Calculated properties

revTPSS predicts that NiCl2 (space group P42nm) has a largest on-site spin moment of 1.355 Bohr magnetons. In the lab, NiCl2 (CdCl2 type, R-3m) shows an ordered moment of 2.11 μB (for Ni).
PBE gives a freestanding sheet of arsenic(III) selenide (As2Se3) (ε = +1.6% along the shortest lattice translation, zero transverse strain) an electron affinity χ of 3.33 eV.
PET-OMat-S+D3(BJ) (machine-learned potential) gives BiSb3Se2Te4 (space group Pm, No. 6) a V/N of 30.6 Å^3/atom.
MACE-MPA-0+D3(BJ) (machine-learned potential) gives ordered Sc0.6Ga0.2Al0.2N (space group I4mm, No. 107) (biaxially strained by -0.75% in the (001) plane) a V/N of 10.4 Å^3/atom.
PBEsol gives ZrCrCN (space group P4/mmm, No. 123) (keeping the VZrCN lattice) a mean nearest-neighbour distance of 2.155 Å and an average Cr-site bond length (6 nearest neighbors) of 2.202 Å.
PBE gives BiBa2SbO6 (space group R-3, No. 148) a relative total energy (Fm-3m phase taken as zero) of -13.16 meV per atom.
CHGNet 0.3.0 (machine-learned potential) gives monoclinic caustic soda (space group P21/m, No. 11) (biaxially strained by +1.5% in the (010) plane) a V/N of 11.5 Å^3/atom. In experiments on unstrained NaOH (P21/m), the volume is 10.98 Å³/atom (diffraction).
PBE gives Ti2PbBaO6 (space group Pmm2, No. 25) (biaxially strained by -3% in the (001) plane) a directionally averaged hole effective mass (harmonic mean) of 0.841 m_0.
PBEsol gives Ga3Au3Hf2 (space group Amm2, No. 38) (uniaxial [001] strain of -2.4%, laterally clamped) a DOS near EF (about ±0.2 eV) of 0.495 states/eV per atom, a strain energy per atom of 6.810 meV per atom and a uniaxial stress (+ tensile, − compressive) of -5.238 GPa.
WC predicts that GaYO3 (space group R-3c, No. 167) has a computed lowest direct bandgap of 3.618 eV.
PBE gives WTiS2Te2 (space group P-6m2) a net magnetization of 0.03 μB per atom.
MS2 gives Sn2Si4C5Ge (space group Pm) a DOS near EF (about ±0.4 eV) of 0.088 states/eV per atom.
RPBE gives ordered CdSe0.25Te0.75 (space group P3m1, No. 156) (biaxially strained by +2% in the (0001) plane) a computed Eg of 0.49 eV.
mBJ predicts that KBaTiBiO6 (space group F-43m) (at 12 GPa) has an effective mass of electrons of 0.35 m_0.
r2SCAN gives Sn2FeNaO6 (space group C2/c, No. 15) (biaxially strained by -1.6% in the (001) plane) (remark: not the ground state) an effective mass of electrons of 2.19 m_0.
r2SCAN gives PbHfSr2O6 (space group I4/m, No. 87) a V/N of 14.1 Å^3/atom.
PBE+U gives GdLi5O4 (space group Pmmn, No. 59) a ΔHf of -2.38 eV atom⁻¹.
LDA predicts that ZnCdAsI (space group R3m, No. 160) (biaxially strained by -3% in the (0001) plane) (remark: without LO-TO splitting) has a highest phonon wavenumber at q = 0 (without LO–TO splitting) of 279 1/cm.
PBEsol predicts that WSnO5 (space group Pm, No. 6) ([001]–[010] shear strain: +4.5%) has a min. W–1NN distance of 1.800 Å and a longest W bond length in the first coordination shell of 2.047 Å.
PBEsol predicts that In2CS (space group P3m1, No. 156) (remark: doubtful) has a second-order elastic constant C44 of 19.43 GPa, a Poisson's ratio from the Hill-averaged bulk and shear moduli of 0.315, a longitudinal sound speed in the polycrystalline material of 4.555 km/s, a polycrystalline shear wave velocity of 2.368 km/s and a θD from elastic constants of 287.9 K.
GW (G0W0 from PBE) predicts that BAl2N3 (space group P3m1, No. 156) (at p = 12 GPa) has a computed Eg of 4.47 eV.
r2SCAN gives ordered BaZr0.5Ti0.5O3 (space group Pmm2, No. 25) a computed lowest direct bandgap of 3.150 eV.
PET-MAD-S 1.6 (machine-learned potential) gives B2 ZnAu (biaxially strained by +1% in the (001) plane) (remark: without LO-TO splitting) a highest phonon wavenumber at q = 0 (without LO–TO splitting) of 133 1/cm.
PBE predicts that FeNi (space group P4mm, No. 99) ((001)-plane biaxial strain: -1.5%, cell clamped out of plane) has a mean nearest-neighbour distance of 2.467 Å, a min. Fe–1NN distance of 2.467 Å and a longest Fe bond length in the first coordination shell of 2.586 Å.
PBE gives Zn2NiPd (space group P4/mmm, No. 123) (+0.8% axial strain in the [110] direction) an avg. transverse strain εT of -0.245 %.
PBEsol predicts that HfNb2N3 (space group P4/mmm) has a DOS near EF (about ±0.4 eV) of 0.435 states/eV per atom.
HSE06 predicts that ordered Si0.125Ge0.875 (space group P-43m, No. 215) (biaxially strained by +0.8% in the (111) plane) (remark: doubtful: the step to a band edge, which was taken from another method's bands, may not hold here) has a computed Eg of 0.60 eV.
PBEsol predicts that ordered Ga0.5Al0.5As (space group P3m1, No. 156) (biaxially strained by -0.8% in the (0001) plane) has a lattice parameter along the a axis of 3.979 Å, a cell parameter along the c axis of 6.626 Å, a mass per unit volume of 4.507 g/cm^3, a mean nearest-neighbour distance of 2.447 Å, a min. Ga–1NN distance of 2.452 Å and a longest Ga bond length in the first coordination shell of 2.468 Å.
rigid-ion Morse (force field) predicts that ZnMg6O7 (space group R-3m, No. 166) (biaxially strained by -0.75% in the (10-10) plane) has a strain energy per atom of 1.173 meV per atom and an average of the two in-plane principal stresses (tension taken as positive) of -2.681 GPa.
PBEsol predicts that tetragonal strontium magnesium tungstate has a V/N of 12.3 Å^3/atom.
r2SCAN gives Cs2LaV2O7 (space group P-1) a net magnetization of 0.08 μB per atom.
vdW-DF-C09 predicts that rock salt indium mononitride (remark: without LO-TO splitting) has a highest phonon wavenumber at q = 0 (without LO–TO splitting) of 281 1/cm. In experiments on InN (F-43m), the highest zone-centre phonon is 457 cm⁻¹ (film, Raman scattering).